Calculated properties

PbCl2-type CaF2(010) surface, thickness t = 7.3 Å / PBE / computed band-gap energy 6.57 eV [measured: bulk CaF2 (Fm-3m): band gap = 11.92 eV]
trigonal Hg3S2Te (P3m1), mercury-site manganese (next to 3 S and 1 Te), site fraction 1/12 / HSE06 (remark: doubtful: the moment doesn't fit the electron count, so bands are partly filled on this k-mesh) / computed energy gap between occupied and unoccupied states 0.000 eV / cell spin magnetic moment 4.5 μB / highest spin magnetic moment among all atomic sites 4.356 μB
MnP-type NiGe(010) surface, thickness t = 3.4 Å / PBEsol (remark: doubtful: it includes the strain energy of another functional's geometry) / surface energy σ 1.47 J m⁻²
Hf2SSe2Te (P3m1), I substituting for Te, 1 in 4 / rVV10 (remark: doubtful) / density of states within about 0.4 eV of the Fermi energy 0.218 states/eV per atom
trigonal Ti4S2Se3Te3 (P3m1) / rVV10 / density of states within about 0.4 eV of the Fermi energy 0.721 states/eV per atom
SnGe3 (P63mc) / PBEsol / a-axis lattice constant 4.166 Å / cell length c 13.68 Å
orthorhombic ordered Hf0.5Ti0.5O2 (Pmn2_1), neutral antisite hafnium on the titanium sublattice, vs. pure elements, 24 atoms/cell / MACE-MPA-0 (machine-learned potential) / formation enthalpy -1.08 eV
rhombohedral InAlO3(11-20) surface (R3m), thickness t = 9.7 Å / PBE+D3 / conduction band minimum below the vacuum level 4.27 eV
monoclinic InBAl8As6Sb4 (Pm) / HSE06 (remark: doubtful: it includes the strain energy of another functional's geometry) / alloy formation enthalpy from the R3m parent compounds BAl4As3Sb2 and InAl4As3Sb2 -12.52 meV per atom
orthorhombic SnSe (Pnma), two-dimensional structure, 3 monolayers / LDA / conduction band minimum below the vacuum level 3.86 eV [measured: SnSe (orthorhombic (GeS-type, Pnma)): electron affinity = 4.03 eV ((100) face, photoemission plus optical absorption)]
rhombohedral Li3Ga2(0001) surface (R-3m), thickness t = 18.4 Å / revPBE / vacuum work function 3.94 eV
orthorhombic Li2TaNbO6(010) surface (Amm2), thickness t = 13.1 Å / MACE-MPA-0 (machine-learned potential) / surface energy σ 0.29 J m⁻²